Calculated properties

In experiments on unstrained ZnO (P63mc), the volume is 11.90 Å³/atom (293 K, diffraction). ZnO (P3m1, #156) ((0001) in-plane biaxial strain of +1.2%) was studied in DFT (r2SCAN), where its volume equals 12.0 Å³/atom.

TaNbMn2Cr2 (Imm2) (on the lattice of TaNbV2Cr2) was studied in DFT-PBEsol, where its magnetic moment equals 0.36 μB/atom.

Within DFT (r2SCAN), Fe<sub>2</sub>Ni<sub>9</sub>Pb (P4/mmm, #123) is found to have a formation energy of -0.01 eV/atom.

Within DFT-PBEsol, La<sub>2</sub>PdNiPb<sub>2</sub> (P-6m2, #187) is found to have a density of states within about 0.2 eV of the Fermi level of 0.635 states/eV per atom, a shear modulus (Hill average) of 28.54 GPa, a Young's modulus (Hill average) of 75.80 GPa, an elastic constant C11 of 139.6 GPa, an elastic constant C12 of 94.22 GPa and an elastic constant C13 of 53.23 GPa.